Computed values

monoclinic Sc₅SbSe₅ (100) (space group C2/m, monoclinic), 11.5 Å film | HSE06 | calculated band-gap energy: 0.00 eV
monoclinic AcLaTl₂Te₃Se (space group Pm, monoclinic) | r2SCAN | calculated band-gap energy: 1.60 eV
monoclinic MgLi₂SiSe₂S₂ (space group C2, monoclinic) | RS-DDH | calculated band-gap energy: 4.30 eV
LuTeH (space group P-6m2), (11-20) surface, 3.9 Å film | HSE06 | calculated band-gap energy: 1.54 eV
Ag4CuAuN2Te8 (space group P-4) | r2SCAN | calculated band-gap energy: 0.00 eV
tetragonal Sr₈Ag (space group I4/mmm, tetragonal) | r2SCAN | calculated band-gap energy: 0.00 eV
monoclinic SnGeBi₄Te₈ (space group Cm, monoclinic), nanosheet, 1 layer | HSE06@PBE | calculated band-gap energy: 0.52 eV
tetragonal SrAgTeF (100) (space group P4/nmm, tetragonal), 6.4 Å film | GW (G0W0 from r2SCAN) | calculated band-gap energy: 2.09 eV
tetragonal Mg₂RhAu (space group P4/mmm, tetragonal) | PBEsol | calculated band-gap energy: 0.00 eV
rhombohedral Ba₂AuP (112̄0) (space group R3̄m, rhombohedral), 18.5 Å film | HSE06 | calculated band-gap energy: 0.97 eV
monoclinic Cu₂SbPS₆ (space group Cm, monoclinic) | PBE0-1/3 | calculated band-gap energy: 2.87 eV
tetragonal LaCuZnGa₂ (100) (space group I4̄m2, tetragonal), 8.5 Å film | HSE06 | calculated band-gap energy: 0.00 eV
monoclinic SnPb₂Se₄ (space group Cm, monoclinic) | rVV10 | calculated band-gap energy: 0.00 eV
rhombohedral La₄AuAg₂Ga (101̄0) (space group R3̄m, rhombohedral), 7.6 Å film | HSE06 | calculated band-gap energy: 0.00 eV
Ta5Mo2 (space group R-3m) | HISS | calculated band-gap energy: 0.00 eV
rhombohedral NbAu₂Ag (112̄0) (space group R3m, rhombohedral), 7.3 Å film | PBEsol | calculated band-gap energy: 0.00 eV
tetragonal Co₂Cu₂Al (001) (space group I4/mmm, tetragonal), 7.1 Å film | LDA | calculated band-gap energy: 0.00 eV
tetragonal Sc₃Rh₂Ag (110) (space group P4/mmm, tetragonal), 9.0 Å film | HSE06 | calculated band-gap energy: 0.00 eV
trigonal In₂Sn₇ (space group P3̄1m, trigonal) | BEEF-vdW | calculated band-gap energy: 0.00 eV
hexagonal GdPt₂In (101̄0) (space group P6₃/mmc, hexagonal), 7.9 Å film | HSE06 | calculated band-gap energy: 0.00 eV
Ag₃Al₇, (110)-oriented slab, about 12 Å thick ({551} on the underlying cubic axes), with Sn for the outermost Al | HSE06 | calculated band-gap energy: 0.00 eV
Sr3GeO (space group Pnma) | HISS+SOC | calculated band-gap energy: 0.89 eV
cubic CsBaIrH₆ (110) (space group F4̄3m, cubic), 5.8 Å film | WC | calculated band-gap energy: 2.75 eV
monoclinic Ba₄Sn₃TeS₁₂ (space group Pm, monoclinic) | HSE06 | calculated band-gap energy: 1.42 eV
CeTiGe (space group I4/mmm), (001) surface, 7.9 Å film | GAM | calculated band-gap energy: 0.00 eV [expt.: bulk CeTiGe (tetragonal, P4/nmm): band gap 0 eV (a metal, no gap)]
orthorhombic Ba₂SrAg (space group Pnma, orthorhombic) | HSE06 | calculated band-gap energy: 0.00 eV
monoclinic KNaZnO₂ (space group C2/c, monoclinic) | HSE06 | calculated band-gap energy: 3.40 eV
trigonal SrIrCoO₆ (112̄0) (space group P312, trigonal), 5.1 Å film | HSE06 | calculated band-gap energy: 1.89 eV
monoclinic VTaC₂ (100) (space group C2/m, monoclinic), 12.9 Å film | PBEsol | calculated band-gap energy: 0.00 eV
CoNi4 (space group R-3m), (10-11) surface, 4.2 Å film | r2SCAN | calculated band-gap energy: 0.00 eV
monoclinic SnSe (space group P2₁/m, monoclinic), nanosheet, 4 layers | HISS (remark: doubtful: the cells may differ in a second way, such as a distortion that only some of them made, so their differences needn't come from the stated change) | calculated band-gap energy: 1.12 eV [expt.: SnSe (alpha phase, Pnma): band gap 1.4 eV (few layers, film, 6 layers, 4.2 K, scanning tunneling spectroscopy)]
tetragonal Ti₄TaAl₅ (101) (space group P4/mmm, tetragonal), 8.3 Å film | r2SCAN | calculated band-gap energy: 0.00 eV